We ran HSE12s on AgV$_2$ (Fmmm) (remark: without LO-TO splitting) and found that its maximum zone-center phonon frequency (no LO-TO splitting) is 321 cm-1. We ran PBEsol on PdCoNb$_4$Ti$_6$ (I4/mmm) ((110)-plane biaxial strain: +0.5%) (remark: without LO-TO splitting) and found that its maximum zone-center phonon frequency (no LO-TO splitting) is 270 cm-1. We ran r2SCAN on In$_2$RuFeSc$_2$ (Amm2) (uniaxial [100] strain of +3.6%, laterally clamped) (remark: without LO-TO splitting) and found that its maximum zone-center phonon frequency (no LO-TO splitting) is 273 cm-1. We ran r2SCAN on Sc$_2$N (P$\bar{3}$m1) (in the Sc$_2$O lattice) (remark: without LO-TO splitting) and found that its maximum zone-center phonon frequency (no LO-TO splitting) is 460 cm-1. When GeSi$_{10}$C (P3m1) ((11$\bar{2}$0)-plane biaxial strain: +1.5%) is calculated with r2SCAN (remark: without LO-TO splitting), the maximum zone-center phonon frequency (no LO-TO splitting) is 719 cm-1. When GaV$_4$Ge (P4/mmm) is calculated with PBEsol (remark: without LO-TO splitting), the maximum zone-center phonon frequency (no LO-TO splitting) is 333 cm-1. When AuK$_5$O$_2$S (P4/mmm) is calculated with HSE06 (remark: without LO-TO splitting), the maximum zone-center phonon frequency (no LO-TO splitting) is 613 cm-1. We ran r2SCAN+rVV10 on V$_2$ZrS$_4$Se$_2$ (P$\bar{3}$m1) ((0001)-plane biaxial strain: -0.75%) (remark: without LO-TO splitting) and found that its maximum zone-center phonon frequency (no LO-TO splitting) is 388 cm-1. We ran LDA on Mg$_5$Sr (P6/mmm) (remark: without LO-TO splitting) and found that its maximum zone-center phonon frequency (no LO-TO splitting) is 315 cm-1. When WSi (P4/nmm) is calculated with LDA (remark: without LO-TO splitting), the maximum zone-center phonon frequency (no LO-TO splitting) is 389 cm-1. We ran SevenNet-l3i5 (machine-learned potential) on Cu$_2$AuAgSr$_2$Si$_4$ (C222) (remark: without LO-TO splitting) and found that its maximum zone-center phonon frequency (no LO-TO splitting) is 343 cm-1. We ran rVV10 on Mn$_2$CaO$_8$ (P$\bar{3}$m1) (remark: without LO-TO splitting) and found that its maximum zone-center phonon frequency (no LO-TO splitting) is 960 cm-1. When LuFe2Si2 (I4/mmm) is calculated with HISS (remark: without LO-TO splitting), the maximum zone-center phonon frequency (no LO-TO splitting) is 476 cm-1. We ran PET-OMAD-S (machine-learned potential) on Ta3Zr3CN2 (P3m1) (remark: without LO-TO splitting) and found that its maximum zone-center phonon frequency (no LO-TO splitting) is 607 cm-1. We ran HSE06 on cobalt monoboride (CoB) (Pnma) ((010)-plane biaxial strain: -1.5%) (remark: without LO-TO splitting) and found that its maximum zone-center phonon frequency (no LO-TO splitting) is 703 cm-1. When ZnAuZr (I4mm) is calculated with SevenNet-0 (machine-learned potential) (remark: doubtful: it relaxed to a cell whose proportions differ from the given one's by over 8%; without LO-TO splitting), the maximum zone-center phonon frequency (no LO-TO splitting) is 184 cm-1. We ran PET-OMAD-S (machine-learned potential) on ordered Cd$_{0.5}$Hg$_{0.25}$Zn$_{0.25}$S (Amm2) (remark: without LO-TO splitting) and found that its maximum zone-center phonon frequency (no LO-TO splitting) is 307 cm-1. We ran r2SCAN on SnO2 (C2/m) (remark: without LO-TO splitting) and found that its maximum zone-center phonon frequency (no LO-TO splitting) is 756 cm-1. In the lab, SnO2 (P42/mnm) shows a highest zone-centre phonon of 781 cm⁻¹ (Raman). When tetragonal silver cadmium iodide (I$\bar{4}$2m) ((100)-plane biaxial strain: +1.2%) is calculated with PBEsol (remark: without LO-TO splitting), the maximum zone-center phonon frequency (no LO-TO splitting) is 143 cm-1. When cubic CaZrF6 (Fm-3m) is calculated with r2SCAN (remark: without LO-TO splitting), the maximum zone-center phonon frequency (no LO-TO splitting) is 629 cm-1. As measured, it has a highest zone-centre phonon of 637 cm⁻¹ (powder, 295 K, micro-Raman). When GaNi$_2$Pt (P4/mmm) is calculated with r2SCAN (remark: without LO-TO splitting), the maximum zone-center phonon frequency (no LO-TO splitting) is 253 cm-1. We ran PBEsol on Sr$_2$Ba$_2$P$_2$O (I4/mmm) ((001) biaxial strain, ε$_∥$ = +2%, ε$_⊥$ = 0) (remark: without LO-TO splitting) and found that its maximum zone-center phonon frequency (no LO-TO splitting) is 303 cm-1. When Ba2LuPO6 (Fm-3m) (-0.8% biaxial strain in the (001) plane) is calculated with optPBE-vdW (remark: without LO-TO splitting), the maximum zone-center phonon frequency (no LO-TO splitting) is 728 cm-1. When BiInRb$_2$I$_6$ (R3) (under 1 GPa) is calculated with PET-OMAD-S (machine-learned potential) (remark: doubtful; without LO-TO splitting), the maximum zone-center phonon frequency (no LO-TO splitting) is 117 cm-1. We ran EAM (force field) on MoTi$_3$ (Immm) (remark: without LO-TO splitting) and found that its maximum zone-center phonon frequency (no LO-TO splitting) is 310 cm-1. We ran PET-OMAD-S (machine-learned potential) on AlCu$_2$Ir (P2/m) (remark: without LO-TO splitting) and found that its maximum zone-center phonon frequency (no LO-TO splitting) is 368 cm-1. When ScZrW4 (F-43m) (-2.25% biaxial strain in the (111) plane) is calculated with HSE06 (remark: without LO-TO splitting), the maximum zone-center phonon frequency (no LO-TO splitting) is 270 cm-1. When HfRuCuSi2 (I-4m2) (+1.5% biaxial strain in the (001) plane) is calculated with r2SCAN (remark: without LO-TO splitting), the maximum zone-center phonon frequency (no LO-TO splitting) is 535 cm-1. We ran PBEsol on bismuth oxyfluoride (BiOF) (P6$_3$mc) (remark: without LO-TO splitting) and found that its maximum zone-center phonon frequency (no LO-TO splitting) is 425 cm-1. When ordered In$_{0.75}$Ga$_{0.25}$As$_{0.5}$Sb$_{0.5}$ (Pmm2) is calculated with PBEsol (remark: without LO-TO splitting), the maximum zone-center phonon frequency (no LO-TO splitting) is 221 cm-1. We ran HSE06 on VTi$_2$Si$_2$ (P4/mbm) (+1% [110] uniaxial strain) (remark: without LO-TO splitting) and found that its maximum zone-center phonon frequency (no LO-TO splitting) is 504 cm-1. We ran HSE06 on Cu5Pb (R32) (remark: without LO-TO splitting) and found that its maximum zone-center phonon frequency (no LO-TO splitting) is 193 cm-1.